With PBEsol, we obtain for hcp Au a volumetric mass density of 19.24 g/cm^3, an average nearest-neighbour interatomic distance of 2.859 Å, a cell parameter a of 2.859 Å, a unit-cell parameter c of 4.802 Å and an average distance from the Au site to its 12 nearest neighbors of 2.886 Å. When it is measured, a = 2.9, c = 4.88 Å (diffraction). When Au (Fm-3m) is measured, the density is 19.3 g/cm³ (pure).
Calculations on FeSi-type RuSi with PBEsol yield a volumetric mass density of 8.314 g/cm^3, an average nearest-neighbour interatomic distance of 2.380 Å, a cell parameter a of 4.690 Å and an average distance from the Ru site to its 13 nearest neighbors of 2.683 Å. As measured, RuSi (P213) has a density of 8.3 g/cm³ (cubic, T^4) and a = 4.701 Å (powder).
Calculations on hexagonal VSn₂ in No. 181 with PBEsol yield a volumetric mass density of 8.364 g/cm^3, an average nearest-neighbour interatomic distance of 2.852 Å, a cell parameter a of 5.215 Å, a unit-cell parameter c of 7.291 Å and an average distance from the Sn site to its 10 nearest neighbors of 2.952 Å.
With PBE, we obtain for YGaO3 in I4/mcm a volumetric mass density of 6.084 g/cm^3, an average nearest-neighbour interatomic distance of 2.037 Å, a cell parameter a of 5.419 Å, a unit-cell parameter c of 7.682 Å and an average distance from the Y site to its 4 nearest neighbors of 2.347 Å.
Calculations on cubic Ga₃AlN₄ in No. 215 (under biaxial strain of +1% in the (110) plane) with LDA yield a volumetric mass density of 5.490 g/cm^3, an average nearest-neighbour interatomic distance of 1.909 Å, a shortest Ga–X distance (X in the first shell) of 1.937 Å, a longest Ga–neighbour distance in the first coordination sphere of 1.946 Å and an out-of-plane strain ε⊥ for the (110) orientation of -0.541 %.
Calculations on hexagonal PbSnAs₂ in No. 187 with LDA yield a volumetric mass density of 6.835 g/cm^3, an average nearest-neighbour interatomic distance of 2.790 Å, a cell parameter a of 4.832 Å, a unit-cell parameter c of 5.717 Å and an average distance from the As site to its 5 nearest neighbors of 2.817 Å.
With PBE, we obtain for tetragonal YMn₂O₄ in No. 88 (remark: not the ground state) a volumetric mass density of 5.466 g/cm^3, an average nearest-neighbour interatomic distance of 1.978 Å, a cell parameter a of 5.717 Å, a unit-cell parameter c of 9.768 Å and a shortest distance between manganese and a neighbouring atom of 1.915 Å.
With r²SCAN, we obtain for A15 Nb₃Ir (under biaxial strain of +1.2% in the (001) plane) a volumetric mass density of 11.28 g/cm^3, an average nearest-neighbour interatomic distance of 2.658 Å, a shortest Ir–X distance (X in the first shell) of 2.869 Å, a longest Ir–neighbour distance in the first coordination sphere of 2.912 Å and an out-of-plane strain ε⊥ for the (001) orientation of -0.662 %. In the lab, unstrained Nb3Ir (Pm-3n) shows a density of 11.52 g/cm³.
Calculations on SiSn in P63/mmc with PBE yield a volumetric mass density of 5.313 g/cm^3, an average nearest-neighbour interatomic distance of 2.851 Å, a cell parameter a of 3.861 Å, a unit-cell parameter c of 7.108 Å and a shortest distance between tin and a neighbouring atom of 2.851 Å.
With PBE, we obtain for hexagonal Hf₃Si₃N₈ in No. 174 a volumetric mass density of 6.343 g/cm^3, an average nearest-neighbour interatomic distance of 1.836 Å, a cell parameter a of 8.360 Å, a unit-cell parameter c of 3.165 Å and an average distance from the Hf site to its 4 nearest neighbors of 2.028 Å.
With r²SCAN+D3(BJ), we obtain for Al2SeS in P3m1 (P3m1 order with 33% unlike pairs) a volumetric mass density of 2.952 g/cm^3 and an average nearest-neighbour interatomic distance of 2.372 Å.
Calculations on zinc-blende GaSb in No. 216 with PBEsol yield a volumetric mass density of 5.572 g/cm^3, an average nearest-neighbour interatomic distance of 2.646 Å, a cell parameter a of 6.111 Å and an average distance from the Sb site to its 4 nearest neighbors of 2.646 Å. Measurements on GaSb (F-43m) find a density of 5.619 g/cm³ (sphalerite) and a = 6.096 Å (zincblende, 298 K).
Calculations on cubic GeTe in Fm-3m with PBE yield a volumetric mass density of 6.126 g/cm^3, an average nearest-neighbour interatomic distance of 3.005 Å, a cell parameter a of 6.010 Å and an average distance from the Te site to its 6 nearest neighbors of 3.005 Å. When GeTe (Fm-3m) is measured, the density is 5.97 g/cm³ (NaCl type, solid at the melting point) and a = 6.01 Å (rocksalt).
Calculations on HfSi2N4 in R3m with PBEsol yield a volumetric mass density of 6.781 g/cm^3, an average nearest-neighbour interatomic distance of 1.871 Å, a cell parameter a of 5.757 Å, a unit-cell parameter c of 14.88 Å and a mean distance between the Hf site and its first-shell neighbors of 2.082 Å.
Calculations on Rb2PdC2 in P-3m1 with LDA yield a volumetric mass density of 4.103 g/cm^3, an average nearest-neighbour interatomic distance of 2.118 Å, a cell parameter a of 5.208 Å, a unit-cell parameter c of 5.193 Å and an average distance from the Rb site to its 12 nearest neighbors of 3.415 Å. As measured, Rb2PdC2 (P-3m1) has a = 5.357, c = 5.289 Å (298 K, neutron powder diffraction).
Calculations on rhombohedral Pb₂SiC₂ in No. 160 with PBEsol yield a volumetric mass density of 8.319 g/cm^3, an average nearest-neighbour interatomic distance of 2.211 Å, a cell parameter a of 3.339 Å, a unit-cell parameter c of 57.87 Å and a mean distance between the Pb site and its first-shell neighbors of 2.997 Å.